Computed values

tetragonal NbSn2 (space group I4/mcm) / DFT (r2SCAN) / average volume per atom: 22.5 Å^3/atom; vs experimental value: NbSn2 (Fddd): volume 22.19 Å³/atom (diffraction)
Zn2SSe (space group Pmc21) / DFT-PBEsol / average volume per atom: 20.8 Å^3/atom